PBE+D3(BJ) predicts that CdIn2SiO6 (space group P-6m2, no. 187) has a V/N of 13.0 A^3/atom.
PBE+D3(BJ) gives montroydite (mercuric oxide) (remark: doubtful) a calculated E_gap of 1.10 eV. As measured, HgO (Pnma) has a band gap of 2.15 eV (300 K).
PET-OMAD-S+D3(BJ) (machine-learned potential) predicts that Y3InS3Se3 (space group R3m) has a V/N of 24.0 A^3/atom.
DFT (PBEsol) predicts that LaTiO3 (space group P3m1) (on the lattice of LaScO3) has a net magnetization of 0.20 Bohr magnetons per atom. Experiment gives unstrained LaTiO3 (phase not stated) a saturation moment per atom of 0.0014 μB (polycrystal, 4.2 K, weak ferromagnet, approximate value).
DFT (PBE) gives HfWO4 (space group P21, no. 4) (biaxial ε∥ = +1.5%, (001) plane) a calculated E_gap of 0.00 eV.
MACE-MPA-0+D3(BJ) (machine-learned potential) predicts that 2H-silicon carbide (space group P63mc, no. 186) has an energy relative to the R3m phase of 9.25 meV/atom.
PBEsol+D3(BJ)-ATM gives ordered ZrSe0.75S1.25 (space group Cm, no. 8) a V/N of 21.6 A^3/atom.
r2SCAN+D4 predicts that rhombohedral lanthanum gallate (space group R-3c, no. 167) ([0001] axis strained uniaxially by +0.75%) has a strain-induced change in total energy of 0.586 meV/atom and a tension-positive uniaxial stress of 2.132 GPa.
DFT (PBE) gives PdNiGeSi (space group Pmm2, no. 25) (pressure: 3 GPa) a V/N of 13.7 A^3/atom.
DFT (PBE) predicts that AlCd2 (space group I4/mmm, no. 139) (at the lattice parameters of AlAu2) (remark: without LO-TO splitting) has an ω_max(Γ) of 255 cm⁻¹.
GW (G0W0 from PBE) predicts that GeSnO4 (space group Cmmm) (+3% uniaxial strain along [010]) has a calculated lowest direct band-gap energy E_dir of 2.426 eV.
DFT (PBE) predicts that a 2D form of iron(II) iodide (strained -1.2% along both in-plane axes) has a near-Fermi-level density of states (DOS, window half-width ≈ 0.2 eV) of 1.048 states/eV per atom, a degree of spin polarisation around EF of -99.82 %, a maximum atom-resolved spin moment of 3.441 Bohr magnetons, a strain-induced change in total energy of 1.711 meV/atom and a mean in-plane stress (σxx + σyy)/2 (negative in compression) of -0.524 N/m.
MACE-MPA-0 (machine-learned potential) gives TiSi2O6 (space group C2) (+1% biaxial strain in the (100) plane) a strain-induced change in total energy of 0.689 meV/atom and an average in-plane normal stress (+ tensile, − compressive) of 0.705 GPa.
DFT (PBE) gives CoCu2Al3 (space group Fmm2, no. 42) a V/N of 13.9 A^3/atom.
DFT (PBE) predicts that K2TiWO6 (space group R3m) has a CBM effective mass of 1.08 mₑ.
DFT (r2SCAN) gives PdAuSn8 (space group C222, no. 21) (biaxial ε∥ = -1.5%, (100) plane) a longest Pd–X distance (X = first-shell neighbor) of 2.811 angstrom and an out-of-plane strain normal to (100) of 1.775 %.
DFT (r2SCAN) gives anatase HfO2 (space group I41/amd) (remark: doubtful: it includes the strain energy of another functional's geometry) an energy relative to the P21/c phase of 37.87 meV/atom.
DFT (PBEsol) predicts that Co2OS (space group R-3m, no. 166) (spins antiparallel between neighbouring (0001) planes) has a net magnetization of 0.00 Bohr magnetons per atom.
DFT (PBEsol) predicts that L12 lanthanum tristannide has a V/N of 26.5 A^3/atom. In the lab, it shows a volume of 27.34 Å³/atom (diffraction).
WC predicts that TaW (space group P2/m, no. 10) has a near-Fermi-level density of states (DOS, window half-width ≈ 0.2 eV) of 0.746 states/eV per atom.
DFT-LDA gives Sn3SiC4 (space group P-43m) (+0.8% biaxial strain in the (001) plane) a CBM effective mass of 0.46 mₑ.
rev-vdW-DF2 predicts that ordered Cd0.5Zn0.5O (space group Pmmm, no. 47) (remark: doubtful) has a near-Fermi-level density of states (DOS, window half-width ≈ 0.4 eV) of 0.082 states/eV per atom.
PBEsol+D3 predicts that ordered InTe0.5Se0.25S0.25 (space group P3m1, no. 156) (remark: doubtful: it includes the strain energy of another functional's geometry) has a ΔHf of -0.38 eV/atom.
WC predicts that TiVN2 (space group Pmm2) (remark: doubtful: it includes the strain energy of another functional's geometry) has a ΔHf of -1.45 eV/atom.